Simulation summary

When the (001) facet of scheelite LaNbO₄ (11.7 Å film) is calculated with PBE, the ionisation energy is 6.9 eV.

When Pb substituting for Ga in zinc-blende GaSb (F-43m) (1 in 27) is calculated with PBE+D3(BJ), the calculated energy of the lowest unoccupied state relative to the highest occupied state is 0.000 eV.

We ran PBE on the (100) facet of rutile VO₂ (6.9 Å film) and found that its mean nearest-neighbour (NN) spacing is 1.838 Å, its slab thickness between the outermost nuclei is 6.521 Å and its minimum distance between any two atoms is 1.782 Å.

We ran PBE on GaAl₃P₂As₂ (P1, #1) and found that its calculated largest gap near E_F is 1.438 eV and its calculated energy of the lowest unoccupied state relative to the highest occupied state is 1.438 eV.

We ran LDA on HfSnS4 (C2/m) (remark: doubtful: it includes the strain energy of another functional's geometry) and found that its heat of formation is -1.0 eV atom⁻¹.

When anti-rutile Ti₂N is calculated with PBE, the a is 4.954 Å, the cell length c is 3.034 Å, the ρ is 4.895 g/cm3, the mean nearest-neighbour (NN) spacing is 2.079 Å and the minimum distance between any two atoms is 2.079 Å. Experiment gives it a = 4.945, c = 3.034 Å (rutile) and a density of 4.913 g/cm³ (X-ray density).

When an Y_Ba center in Ba₂ZrTiO₆ (P4mm, #99) (1 in 6) is calculated with LDA, the calculated largest gap near E_F is 2.818 eV and the calculated energy of the lowest unoccupied state relative to the highest occupied state is 0.000 eV. Experimentally, undoped Ba2ZrTiO6 (alloy, Pm-3m) has a band gap of 3.3 eV (diffuse reflectance).

We ran LDA on a Sb_Ti center in Pb₂ZrTiO₆ (P4mm, #99) (1 in 4) (remark: doubtful) and found that its net spin magnetisation per cell is 0.000 μ_B and its largest local magnetic moment (spin contribution) is 0.000 μ_B.

When a Pb_In center (next to 4 As) in In₃PAs₂ (I-4m2, #119) (under -1.5% of biaxial strain in the (001) plane, 16.7% Pb) is calculated with PBEsol (remark: doubtful), the net spin magnetisation per cell is 0.246 μ_B and the largest local magnetic moment (spin contribution) is 0.025 μ_B.

When a neutral Ta vacancy in TaNbS3Se (P3m1) (24-atom cell) is calculated with LDA (remark: doubtful), the electronic density of states near the Fermi level (within about 0.4 eV) is 0.529 states/eV per atom.

We ran vdW-DF-C09 on Si substituting for Ga in YTi2Ga4 (I4/mmm) (25% Si) and found that its electronic density of states near the Fermi level (within about 0.4 eV) is 0.686 states/eV per atom.

When the (11-20) facet of Zr₂AlC MAX phase (6.6 Å film) is calculated with PBEsol, the mean nearest-neighbour (NN) spacing is 2.290 Å, the slab thickness between the outermost nuclei is 4.861 Å and the minimum distance between any two atoms is 2.134 Å.